First-principles data

| crystal | symmetry | case | experiment | theory | remark | volume [Å³ per atom] |
|---|---|---|---|---|---|---|
| CoNiSi4 | Pmmn | biaxial ε∥ = -1.5%, (100) plane | - | r2SCAN meta-GGA | - | 12.4 |
| antimony triselenide (Sb2Se3) | P-3m1 | - | Sb2Se3 (Pnma): volume = 27.09 Å³/atom (diffraction) | PBEsol+D3(BJ) | - | 25.8 |
| CaCu2O2 | I4_1/amd | - | - | rigid-ion Morse (force field) | doubtful: it relaxed to a cell whose proportions differ from the given one's by over 8% | 11.4 |
| SbSc2Sn | Cmcm | - | - | r2SCAN meta-GGA | - | 24.7 |
| NaCu3Se2 | R-3m | - | - | PET-OMat-S (machine-learned potential) | - | 18.3 |
| CrFeH | Pmma | - | - | r2SCAN meta-GGA | - | 7.7 |
| BaSb4 | P2_1/c | - | - | DFT (PBEsol) | - | 39.6 |
| LuO4W | C2/c | - | - | DFT (PBEsol) | - | 11.6 |
| 21H-silicon carbide | - | biaxial ε∥ = -1%, (0001) plane | unstrained SiC (51-layer polytype, R3m): volume = 10.34 Å³/atom (diffraction) | r2SCAN+D3(BJ) | - | 10.0 |
| Ca2O4V | I4/mmm | - | - | HSE06 hybrid DFT | - | 12.0 |
| NiSn2U | P4/nmm | - | - | BEEF-vdW | not the ground state; doubtful | 22.4 |
| CoMn3Ni4 | P4/mmm | - | - | MEAM (force field) | - | 11.5 |